DFT results

- cubic HfO2 (Fm-3m): DFT-PBE calculated minimum direct band gap 3.798 eV [experiment: HfO2 (phase not stated): smallest direct gap 5.9 eV]
- trigonal Y<sub>3</sub>GaN<sub>4</sub> (P3m1, No. 156), P = 4 GPa: HSE06@PBE calculated minimum direct band gap 1.891 eV
- HgIn (R-3m), -2.4% biaxial strain in the (0001) plane: PET-OMAD-S (machine-learned potential) V/N 24 Å³ per atom [experiment: unstrained HgIn (R-3m): volume 24.34 Å³/atom (diffraction)]
- GaSb (I-4m2): DFT-PBEsol mean density of states in a window of roughly ±0.2 eV centred on E<sub>F</sub> 0.390 states/eV per atom, average Fermi velocity 12.10 10⁵ m/s, E − E<sub>WZ</sub> 116.8 meV atom⁻¹
- GeAsSe, 2D form: DFT-r2SCAN lowest zone-centre optic mode frequency (negative when imaginary) 34.78 cm-1
- orthorhombic TiWAl<sub>2</sub> (Pmmm, No. 47), +2.25% [001]/[010] shear strain: DFT-r2SCAN mean density of states in a window of roughly ±0.2 eV centred on E<sub>F</sub> 0.462 states/eV per atom, average Fermi velocity 4.555 10⁵ m/s, strain energy 3.046 meV atom⁻¹, τ 2.790 GPa
- tetragonal Hf<sub>2</sub>NbTiO<sub>8</sub> (P-42m, No. 111), +1.6% [001] uniaxial strain, lateral dimensions fixed: DFT-PBE net magnetization 0.1 μ_B/atom
- wurtzite GaP (P63mc): GFN1-xTB (tight binding) energy difference ΔE with respect to the zincblende phase 7.45 meV atom⁻¹